DFT results

According to SevenNet-0 (machine-learned potential), hexagonal Mo1 N6 Nb2 Ru1 Ta2 in No. 174 (remark: without LO-TO splitting) has a highest zone-center phonon frequency of 574 cm⁻¹. According to DFT-PBEsol, hexagonal platinum monobismuthide in No. 194 (in the MnBi lattice) (remark: without LO-TO splitting) has a highest zone-center phonon frequency of 156 cm⁻¹. According to SevenNet-0 (machine-learned potential), Ni4Zn3Si3 in Pm (remark: without LO-TO splitting) has a highest zone-center phonon frequency of 386 cm⁻¹. Measurements on unstrained CuCl (F-43m) find a highest zone-centre phonon of 173 cm⁻¹ (single crystal, 80 K, Raman). According to CHGNet 0.3.0+D3(BJ) (machine-learned potential), nantokite (copper(I) chloride) (-0.75% (110) biaxial strain) (remark: without LO-TO splitting) has a highest zone-center phonon frequency of 201 cm⁻¹. According to SevenNet-0 (machine-learned potential), TaZrSe2 in P-6m2 (remark: without LO-TO splitting) has a highest zone-center phonon frequency of 244 cm⁻¹. According to PET-OMat-S (machine-learned potential), rhombohedral ordered CuS0.8Se0.2 in No. 160 (remark: without LO-TO splitting) has a highest zone-center phonon frequency of 316 cm⁻¹. At the DFT (LDA) level, rhombohedral Hg1 Pb1 S2 in No. 166 (under 4 GPa) (remark: without LO-TO splitting) shows a highest zone-center phonon frequency of 259 cm⁻¹. As measured, Sn (β-Sn, I41/amd) has a highest zone-centre phonon of 126.6 cm⁻¹ (Γ5 mode, zero-pressure value of fit to pressure data, Raman spectroscopy). At the GFN1-xTB (tight binding) level, BC8 tin (remark: without LO-TO splitting) shows a highest zone-center phonon frequency of 218 cm⁻¹. At the PW91 level, hexagonal sodium arsenide in No. 194 (remark: without LO-TO splitting) shows a highest zone-center phonon frequency of 204 cm⁻¹. According to DFT (LDA), Ge2ZrTiO6 in P4/mmm (remark: without LO-TO splitting) has a highest zone-center phonon frequency of 842 cm⁻¹. According to MACE-MPA-0+D3(BJ) (machine-learned potential), trigonal Ga1 In1 P1 Sb1 in No. 156 (remark: without LO-TO splitting) has a highest zone-center phonon frequency of 332 cm⁻¹. According to vdW-DF-C09, hexagonal titanium monosulfide in No. 194 (+3% strain along [11-20], no Poisson relaxation) (remark: without LO-TO splitting) has a highest zone-center phonon frequency of 346 cm⁻¹. According to DFT-PBE, trigonal Se1 Sn3 Te2 in No. 164 (under 2 GPa) (remark: without LO-TO splitting) has a highest zone-center phonon frequency of 145 cm⁻¹. According to SevenNet-l3i5 (machine-learned potential), rhombohedral ordered Ca0.25Ba0.75O2 in No. 148 (remark: without LO-TO splitting) has a highest zone-center phonon frequency of 875 cm⁻¹. According to SevenNet-0 (machine-learned potential), cubic Ni1 Si1 Ta1 in No. 216 (in the VNiSi lattice) (remark: without LO-TO splitting) has a highest zone-center phonon frequency of 358 cm⁻¹. At the DFT (r2SCAN) level, trigonal Ca1 Mg2 Sb2 in No. 164 (remark: without LO-TO splitting) shows a highest zone-center phonon frequency of 252 cm⁻¹.